DFT results

With MACE-MPA-0 (machine-learned potential), we obtain for GdNiSb (F-43m) an average volume per atom of 22.0 Å^3/atom.

Calculations on PrYAl4 (F-43m) with PBE yield an average volume per atom of 20.9 Å^3/atom.

Calculations on monoclinic InGaS₃ (Cm) (on the lattice of InGaSe3) with PBE yield a calculated minimum direct band gap of 0.588 eV. Measurements on unstrained InGaS3 (P61) find a band gap of 2.73 eV (imaging spectroscopic ellipsometry).

With PBEsol+D3(BJ), we obtain for AuCuSb (Pmm2) (-1.5% biaxial strain in the (001) plane, other dimensions held) a density of states within about 0.2 eV of the Fermi energy of 0.354 states/eV per atom.

With LDA, we obtain for Mo3Zr2N5 (R-3m) a density of states within about 0.2 eV of the Fermi energy of 0.512 states/eV per atom.

With HSE06, we obtain for cubic ZnIn2S4 (Fd-3m) a calculated minimum direct band gap of 2.608 eV. As measured, ZnIn2S4 (hexagonal, P63mc) has a band gap of 2.4 eV (powder, UV-vis diffuse reflectance).

With HSE06@PBE, we obtain for an isolated sheet of MgCdCl₄ (-1% uniaxial strain in its plane, at right angles to a shortest lattice vector) an ionization potential of 8.87 eV.

With PET-OMAD-S+D3(BJ) (machine-learned potential), we obtain for monoclinic Sb₄Se₃SI₄ (Pm) (-2% uniaxial strain along [100]) a strain energy per atom of 1.330 meV atom⁻¹ and a uniaxial stress σ (positive in tension) of -0.773 GPa.

With PBE+U, we obtain for double perovskite Sm₂MnNiO₆ a ΔEf of -2.82 eV per atom.

Calculations on tetragonal HfZr₂TiSe₈ (P-42m) with PBE yield a ΔEf of -1.03 eV per atom.

Calculations on antifluorite Rb₂S (Fm-3m) (at 2 GPa) with HSE06@PBE yield a calculated electronic band gap of 3.21 eV.

With PW91, we obtain for tetragonal Au₄ZrS₄ (I-42m) a calculated electronic band gap of 0.00 eV.

Calculations on rhombohedral Ga₇Sb₆As (R3m) with LDA yield an average volume per atom of 27.0 Å^3/atom.

Calculations on monoclinic InCu₇O₄ (C2/m) (-3% biaxial strain in the (001) plane) with PBEsol (remark: without LO-TO splitting) yield an ω_max(Γ) of 668 1/cm.

With PBE+D3, we obtain for HP3-SiS₂ (remark: without LO-TO splitting) an ω_max(Γ) of 535 1/cm. In experiments on SiS2 (bulk chain structure of edge-sharing tetrahedra, Ibam), the highest zone-centre phonon is 630 cm⁻¹ (Raman).

Calculations on an isolated sheet of HfNbSe₄ with PBEsol+SOC yield an E_vac − EF of 5.01 eV.

With PET-MAD-S 1.6 (machine-learned potential), we obtain for W2MoN3 (R3) a polycrystalline shear modulus in the Voigt-Reuss-Hill approximation of 68.42 GPa, a VRH-averaged elastic modulus E of 188.2 GPa, an elastic stiffness c11 of 322.0 GPa, an elastic stiffness c12 of 133.2 GPa, an elastic stiffness c13 of 264.4 GPa and an elastic stiffness c33 of 558.0 GPa.

Calculations on orthorhombic Sr₂OCl₂ (Cmmm) (at 6 GPa) with PBE (remark: doubtful) yield a hole conductivity effective mass (directional harmonic mean) of 1.929 mₑ.

Calculations on KLaZr2O6 (Imm2) with r²SCAN (remark: doubtful: it includes the strain energy of another functional's geometry) yield an energy relative to the Pmma phase of 33.64 meV atom⁻¹.

With CHGNet 0.3.0 (machine-learned potential), we obtain for cubic perovskite BaNbO₃ (+1.5% uniaxial strain along [110], other dimensions held) a strain energy per atom of 2.082 meV atom⁻¹ and a uniaxial stress σ (positive in tension) of 2.966 GPa.

Calculations on rhombohedral K₄CdP₂ (R-3m) with LDA (remark: without LO-TO splitting) yield an ω_max(Γ) of 355 1/cm. Experiment gives it a highest zone-centre phonon of 355 cm⁻¹ (powder, far-infrared absorption).

With PBE, we obtain for rhombohedral InGa₂AlO₆ (R3) (-2% uniaxial strain along [0001]) a lattice parameter along the a axis of 5.141 Å, a c-axis lattice parameter of 13.47 Å, a density of 6.096 g/cm³, an average nearest-neighbor distance of 1.946 Å, a min. O–1NN distance of 1.888 Å and a largest O–ligand distance in the first coordination shell of 2.117 Å.

With PBEsol, we obtain for ceria (CeO₂) (-1% biaxial strain in the (111) plane) (remark: doubtful) a hole conductivity effective mass (directional harmonic mean) of 1.331 mₑ.

With PBEsol, we obtain for monoclinic Ti₅MoN₆ (C2/m) an average volume per atom of 9.4 Å^3/atom.